Simulation summary

Within PBEsol, RbSr2AsI2 (space group P-6m2) is found to have a C13 of 12.09 GPa, a C33 of 46.69 GPa, a C44 of 14.23 GPa, a VRH Poisson's ratio of 0.263, a polycrystalline longitudinal elastic wave velocity vl of 3.093 km s⁻¹ and a polycrystalline shear wave velocity of 1.753 km s⁻¹. Within PBEsol, Cd3Mg3S5Te (space group P3m1) (+2.25% shear strain between [0001] and [1-100]) is found to have a strain energy Es of 0.551 meV atom⁻¹ and a shear stress τ of 0.306 GPa. Pt4Pd3NiSi8 (space group Pm) (+3% biaxial strain in the (001) plane, other dimensions held) was studied in r2SCAN (remark: doubtful), where its strain energy Es equals 30.37 meV atom⁻¹. Within PBEsol, GeSi5 (space group P3m1) is found to have a calculated bandgap of 0.43 eV. elpasolite Cs2LiLaBr6 (space group Fm-3m) was studied in PBEsol (remark: without LO-TO splitting), where its ω_max(Γ) equals 222 cm-1. Within PBEsol, GaScO3 (space group R3c) (on the lattice of GaAlO3) is found to have a low-frequency dielectric constant of 12.5. Within r2SCAN, calcium nitride hydride (space group P-3m1) (+3% shear strain between [11-20] and [1-100]) is found to have a calculated direct band gap of 1.919 eV. TaTiRu2 (space group P4/mmm) was studied in PW91, where its calculated bandgap equals 0.00 eV. Within PBE, La3Tl (space group Pm-3m) is found to have an enthalpy of formation of -0.24 eV per atom. Within PBEsol, ordered In0.75Ga0.25AlO3 (space group R3) (at 5 GPa) is found to have a unit-cell parameter a of 5.049 angstrom, a c of 26.37 angstrom, a theoretical density of 6.109 g cm⁻³, a ⟨dNN⟩ of 1.908 angstrom, a minimum first-shell distance around O of 1.858 angstrom and a longest O–X distance (X = first-shell neighbor) of 2.259 angstrom. Within PET-MAD-S 1.6+D3(BJ) (machine-learned potential), SnSSe (space group P3m1) is found to have an average volume per atom of 24.4 Å³ per atom. Within r2SCAN+rVV10, HfZrSnO6 (space group P3m1) is found to have an electron effective mass m* of 0.68 m0. Within PET-OMat-S (machine-learned potential), CsCr2P2 (space group I4/mmm) is found to have a C44 of 15.40 GPa, a VRH Poisson's ratio of 0.187, a polycrystalline longitudinal elastic wave velocity vl of 3.749 km s⁻¹, a polycrystalline shear wave velocity of 2.326 km s⁻¹ and a θD^el of 265.1 K. 1T-tin(IV) sulfide was studied in HSE06@PBE, where its calculated bandgap equals 2.05 eV. When it is measured, the band gap is 2.2 eV (CdI2 type, berndtite). Within PBE, CrTiCN (space group Cm) is found to have a unit-cell parameter a of 5.129 angstrom, a cell parameter along the b axis of 3.022 angstrom, a c of 5.108 angstrom, a theoretical density of 5.618 g cm⁻³, a ⟨dNN⟩ of 2.079 angstrom and a lattice parameter β (conventional cell) of 109.9 °. Within PBE, FeCo3PtNi3 (space group Pmm2) (+2.4% uniaxial strain along [010]) is found to have a density of states within about 0.2 eV of the Fermi energy of 1.018 states/eV per atom, a spin polarisation in the vicinity of the Fermi level of -67.26 % and a maximum local spin moment of 2.561 μ_B. A sheet of InS (+1.5% biaxial strain in its plane) was studied in PBEsol, where its EA equals 4.65 eV. ordered Sn0.5Ge0.25Si0.25 (space group P-4m2) was studied in TPSS, where its average volume per atom equals 28.7 Å³ per atom. Within PBE, CuMnO2 (space group P-1) is found to have an average volume per atom of 11.8 Å³ per atom. Measurements on CuMnO2 (C2/m) find a volume of 11.38 Å³/atom (diffraction). Pt4Ni4GeSi7 (space group Pm) (-3.6% biaxial strain in the (001) plane) was studied in PBE, where its longest Ge–X distance (X = first-shell neighbor) equals 2.682 angstrom and its (001) out-of-plane strain equals 3.084 %. Within PBE+D3(BJ), ordered AlTe0.5Se0.25S0.25 (space group P3m1) is found to have an average volume per atom of 26.6 Å³ per atom. Within PBEsol, GaAlO3 (space group Cm) (+3% uniaxial strain along [001]) is found to have a calculated bandgap of 2.99 eV. When GaAlO3 (alloy, R-3c) is measured, the band gap is 6.45 eV (film, XPS energy-loss onset). Within r2SCAN, HfSnSi2O8 (space group I-4m2) is found to have a calculated bandgap of 3.57 eV. Within GLLB-SC, Ba2SnTiO6 (space group P4mm) (+3% shear strain between [001] and [100]) is found to have an electron effective mass m* of 0.55 m0. PtNi3GeSi3 (space group Pm) (+2% biaxial strain in the (010) plane) was studied in PBE, where its density of states within about 0.2 eV of the Fermi energy equals 0.336 states/eV per atom, its strain energy Es equals 6.110 meV atom⁻¹ and its average of the two in-plane principal stresses (tension taken as positive) equals 3.127 GPa. MgNb3 (space group Pm-3n) was studied in PBEsol, where its unit-cell parameter a equals 5.226 angstrom, its theoretical density equals 7.051 g cm⁻³, its ⟨dNN⟩ equals 2.690 angstrom and its shortest Nb–X distance (X any atom) equals 2.613 angstrom. SnPbGe2 (space group P-4m2) (+1.5% uniaxial strain along [100]) was studied in PBE, where its density of states within about 0.2 eV of the Fermi energy equals 0.135 states/eV per atom, its strain energy Es equals 1.156 meV atom⁻¹ and its uniaxial stress (+ tensile, − compressive) equals 0.869 GPa. Within PET-OMAD-S (machine-learned potential), ordered Ge1.5Si1.5N4 (space group Cc) (-1.5% biaxial strain in the (100) plane) is found to have a strain energy Es of 6.117 meV atom⁻¹ and an average of the two in-plane principal stresses (tension taken as positive) of -5.791 GPa. Fe4SbB3O10 (space group Cm) was studied in PBE+U, where its unit-cell parameter a equals 7.886 angstrom, its cell parameter along the b axis equals 15.79 angstrom, its c equals 3.458 angstrom and its lattice parameter β (conventional cell) equals 103.9 °. Na2Zn2CSe (space group P4mm) (-2.4% uniaxial strain along [001]) was studied in vdW-DF-cx, where its electron effective mass m* equals 0.12 m0. Within LDA (VWN), zinc-blende SiGe (space group F-43m) (remark: doubtful: it includes the strain energy of another functional's geometry) is found to have a relative energy E_rel (reference: I-4m2 structure) of -228.4 meV atom⁻¹. In2NAs (space group P3m1) was studied in LAK (remark: doubtful), where its mean Fermi speed equals 3.852 10⁵ m/s.